DFT results

GAM predicts that niobium phosphide (Nb4P5) [#87] (+1% (001) biaxial strain) has a density of states within about 0.2 eV of the Fermi energy of 0.478 states/eV per atom. DFT (LDA) predicts that scandium titanium nitride (ScTi2N3) [#164] (fixed ScHf2N3 cell) has a density of states within about 0.2 eV of the Fermi energy of 0.383 states/eV per atom. WC predicts that TiP-type HfAs has a density of states within about 0.2 eV of the Fermi energy of 0.287 states/eV per atom. mBEEF predicts that PdPt2Si4 [R-3m] has a density of states within about 0.2 eV of the Fermi energy of 0.315 states/eV per atom. DFT-PBEsol predicts that manganese monogermanide (MnGe) [#221] has a density of states within about 0.2 eV of the Fermi energy of 0.995 states/eV per atom, an average Fermi velocity of 2.809 10⁵ m/s, a DOS spin polarization near EF of -71.90 % and a largest local spin magnetic moment μ_spin of 0.908 μB. Experiment gives MnGe (B20, P213) an ordered moment of 1.81 μB (for Mn, neutron powder diffraction). SCAN+rVV10 gives ZrTiVN3 [P3m1] (-4.5% biaxial strain in the (11-20) plane, other dimensions held) a density of states within about 0.2 eV of the Fermi energy of 0.458 states/eV per atom. DFT-PBEsol gives a freestanding sheet of titanium tin selenide (TiSn3Se8) (uniaxially strained in-plane by -0.75%, normal to a shortest lattice vector) a density of states within about 0.2 eV of the Fermi energy of 0.176 states/eV per atom, an elastic strain energy of 0.342 meV atom⁻¹ and a uniaxial stress (tension positive) of -0.405 N/m. PBEsol+SOC gives Co2NiSn [P4/mmm] (on the lattice of Pd2NiSn) a density of states within about 0.2 eV of the Fermi energy of 1.744 states/eV per atom, a largest local spin magnetic moment μ_spin of 1.187 μB and a magnitude of the largest atomic orbital magnetic moment of 0.092 μB. TM predicts that Fe5Ni2 intermetallic [#12] has a density of states within about 0.2 eV of the Fermi energy of 0.867 states/eV per atom, a DOS spin polarization near EF of -48.08 % and a largest local spin magnetic moment μ_spin of 2.648 μB. DFT-PBEsol gives TaTiRu2 [Pmma] (+1.5% biaxial strain in the (010) plane) a density of states within about 0.2 eV of the Fermi energy of 0.617 states/eV per atom, an elastic strain energy of 7.628 meV atom⁻¹ and a mean in-plane stress σ∥ (positive = tensile) of 5.598 GPa. DFT-PBEsol predicts that strontium copper manganese germanide (SrCuMnGe2) [#119] (+3% [001] uniaxial strain, lateral dimensions fixed) has a density of states within about 0.2 eV of the Fermi energy of 0.538 states/eV per atom, a DOS spin polarization near EF of -4.76 %, a largest local spin magnetic moment μ_spin of 3.204 μB, a magnetocrystalline anisotropy K per atom (K > 0 for an easy axis) of -0.009 meV atom⁻¹, a K_MCA (> 0 for an easy axis) of -0.074 MJ/m³ and a mL (most magnetic element) of 0.013 μB. DFT-r2SCAN gives BaSrMnZn2As2O2 [#107] (+1% (001) biaxial strain) a density of states within about 0.2 eV of the Fermi energy of 0.056 states/eV per atom, a DOS spin polarization near EF of 42.05 %, a largest local spin magnetic moment μ_spin of 4.356 μB, an elastic strain energy of 2.080 meV atom⁻¹ and a mean in-plane stress σ∥ (positive = tensile) of 1.800 GPa. DFT-r2SCAN gives uranium nickel phosphide (UNi2P2) [#129] a density of states within about 0.2 eV of the Fermi energy of 0.605 states/eV per atom, a DOS spin polarization near EF of 38.01 % and a largest local spin magnetic moment μ_spin of 2.077 μB. DFT-r2SCAN predicts that FePtAl2 intermetallic [#123] has a density of states within about 0.2 eV of the Fermi energy of 0.205 states/eV per atom, an average Fermi velocity of 6.153 10⁵ m/s, a Hill-averaged shear modulus GH of 100.6 GPa, an E_Hill of 259.2 GPa, an elastic modulus C11 of 280.1 GPa and an elastic modulus C12 of 179.0 GPa. SOGGA gives VNi5 [F-43m] (on the lattice of TaNi5) a density of states within about 0.2 eV of the Fermi energy of 0.887 states/eV per atom. BEEF-vdW gives Ta6PdPt intermetallic [#200] a density of states within about 0.2 eV of the Fermi energy of 1.077 states/eV per atom. DFT-PBEsol gives ordered Sn0.5Ge0.5Si2C2 [#8] (-1.2% (010) biaxial strain) a density of states within about 0.2 eV of the Fermi energy of 0.083 states/eV per atom, an elastic strain energy of 4.814 meV atom⁻¹ and a mean in-plane stress σ∥ (positive = tensile) of -4.933 GPa. DFT-PBEsol gives Hf2V3Rh intermetallic [#166] a density of states within about 0.2 eV of the Fermi energy of 0.705 states/eV per atom, a Hill-averaged shear modulus GH of 68.25 GPa, an E_Hill of 182.5 GPa, an elastic modulus C11 of 261.2 GPa, an elastic modulus C12 of 131.3 GPa and an elastic modulus C13 of 153.9 GPa. BEEF-vdW predicts that SrHg2Ga2 intermetallic [#129] (remark: doubtful) has a density of states within about 0.2 eV of the Fermi energy of 0.355 states/eV per atom. PBEsol+SOC predicts that V5MnFe4 [P4/mmm] has a density of states within about 0.2 eV of the Fermi energy of 1.187 states/eV per atom, a largest local spin magnetic moment μ_spin of 0.934 μB and a magnitude of the largest atomic orbital magnetic moment of 0.014 μB. DFT-r2SCAN predicts that Sc4RuCo intermetallic [#123] has a density of states within about 0.2 eV of the Fermi energy of 0.406 states/eV per atom, a DOS spin polarization near EF of 49.52 % and a largest local spin magnetic moment μ_spin of 1.303 μB. DFT-PBEsol gives BaMgAu [P-62m] (remark: doubtful: the cells may differ in a second way, such as a distortion that only some of them made, so their differences needn't come from the stated change) a density of states within about 0.2 eV of the Fermi energy of 0.759 states/eV per atom. DFT-r2SCAN predicts that Ti2CuAl [P21/m] (+2.4% uniaxial strain along [100], other dimensions held) has a density of states within about 0.2 eV of the Fermi energy of 0.720 states/eV per atom, an elastic strain energy of 4.829 meV atom⁻¹ and a uniaxial stress (tension positive) of 4.266 GPa. BLYP gives rhombohedral arsenic (uniaxially strained by +3% along [11-20]) (remark: doubtful: the k-mesh, or the interpolation on it, may be too coarse) a density of states within about 0.2 eV of the Fermi energy of 0.084 states/eV per atom.